DFT results

We ran PBEsol on a 2D form of MoTaSeTe3 and found that its average distance from each atom to its closest neighbor is 2.627 angstrom, its thickness excluding van der Waals radii is 3.712 angstrom, its unit-cell edge length a is 3.502 angstrom, its lattice parameter b is 6.065 angstrom and its average distance from the Ta site to its 6 nearest neighbors is 2.705 angstrom.

When monoclinic NiPS3 (#12) (+0.75% biaxial strain in the (001) plane) is calculated with r2SCAN+rVV10, the magnetization M is 0.00 μB per atom.

We ran PBE on monoclinic MgGeO2 (#12) and found that its ΔE_f is -1.88 eV atom⁻¹.

When rhombohedral VSe2 (#166) (on the lattice of TaSe2) is calculated with PBE+D3(BJ), the magnetization M is 0.28 μB per atom.

We ran PBEsol on Sn2S3Se (Ima2) and found that its unit-cell edge length a is 7.475 angstrom, its lattice parameter b is 10.46 angstrom, its length of lattice vector c is 7.351 angstrom, its calculated density is 4.769 g/cm^3, its average distance from each atom to its closest neighbor is 2.594 angstrom and its minimum first-shell coordination distance d_min of Sn is 2.572 angstrom.

We ran LDA on Heusler InAg2La (+3% biaxial strain in the (110) plane) and found that its electronic DOS in a window of about ±0.2 eV centered on the Fermi energy is 0.450 states/eV per atom and its avg. Fermi velocity v_F is 5.587 10⁵ m/s.

When hexagonal NbInC2 (#186) (-4.5% biaxial strain in the (0001) plane, other dimensions held) is calculated with PET-MAD-S 1.6+D3(BJ) (machine-learned potential), the strain energy per atom is 73.19 meV per atom and the mean in-plane normal stress in the tension-positive convention is -18.61 GPa.

When SnPtS2Se2 (P2/m) is calculated with r2SCAN+rVV10, the lowest zone-centre optic mode frequency (negative when imaginary) is 96.71 1/cm.

When 3C-SiC is calculated with PET-OMat-S+D3(BJ) (machine-learned potential), the atomic volume is 10.3 Å³/atom. In the lab, SiC (F-43m) shows a volume of 10.35 Å³/atom (diffraction).

When omeiite (OsAs2) (#58) is calculated with LDA, the atomic volume is 16.7 Å³/atom. When OsAs2 (Pnnm) is measured, the volume is 16.66 Å³/atom (298 K, diffraction).

We ran PBE on Ta2O5 (Cmmm) (started as P2/m) and found that its atomic volume is 14.2 Å³/atom. In the lab, Ta2O5 (Pmmm) shows a volume of 12.73 Å³/atom (diffraction).

When Cd2Re2O7 (Fd-3m) is calculated with PBE, the electronic DOS in a window of about ±0.4 eV centered on the Fermi energy is 0.558 states/eV per atom, the spin polarization P close to the Fermi level is -5.10 % and the largest single-site spin moment (m_max) is 0.541 μB.

We ran SevenNet-0+D3(BJ) (machine-learned potential) on hexagonal WSeS (#187) (-0.75% uniaxial strain along [11-20]) and found that its strain energy per atom is 0.363 meV per atom and its uniaxial tensile stress (negative in compression) is -0.832 GPa.

When cubic K3NaS2 (#227) is calculated with LDA, the theoretical band gap is 1.67 eV.

When hexagonal TiC (#187) is calculated with TPSS, the electronic DOS in a window of about ±0.2 eV centered on the Fermi energy is 0.215 states/eV per atom and the avg. Fermi velocity v_F is 2.656 10⁵ m/s.

When orthorhombic NbTaLi2O6 (#38) is calculated with MACE-MPA-0 (machine-learned potential), the atomic volume is 14.7 Å³/atom.

We ran PET-OMat-S (machine-learned potential) on hexagonal AlP (#187) and found that its ΔE_f is -0.13 eV atom⁻¹. Measurements on AlP (F-43m) find a formation enthalpy of -39.8 kcal/mol (298 K).

We ran GFN1-xTB (tight binding) on BN (F-43m) (+2% biaxial strain in the (001) plane, other dimensions held) and found that its lowest zone-centre optic mode frequency (negative when imaginary) is 956.3 1/cm.

We ran MACE-MPA-0 (machine-learned potential) on α-quartz SiO2 (#154) (-4.5% biaxial strain in the (0001) plane, other dimensions held) and found that its strain energy per atom is 16.09 meV per atom and its mean in-plane normal stress in the tension-positive convention is -4.686 GPa.

We ran CHGNet 0.3.0 (machine-learned potential) on 2H-NbLiS2 (-3.6% uniaxial strain along [11-20]) and found that its atomic volume is 15.7 Å³/atom. Measurements on unstrained NbLiS2 (P63/mmc) find a volume of 15.49 Å³/atom (diffraction).

We ran MACE-MPA-0 (machine-learned potential) on tetragonal PdAu (#123) (on the lattice of AuCu) and found that its elastic stiffness constant C44 is 140.4 GPa, its ν_VRH is 0.403, its longitudinal acoustic velocity (polycrystalline average) is 4.387 km/s, its speed of sound (shear waves, polycrystal) is 1.767 km/s and its elastic Debye temperature θ_D is 241.0 K.

When cubic ZrHf (#221) is calculated with PBE (remark: without LO-TO splitting), the highest Γ-point phonon frequency is 153 1/cm.

We ran PBE on a 2D form of ZrHfS4 and found that its CBM depth below vacuum is 5.40 eV.

When monoclinic ZnCdSeTe (#6) is calculated with SevenNet-0 (machine-learned potential), the ΔE relative to the Pmm2 configuration is 6.068 meV per atom.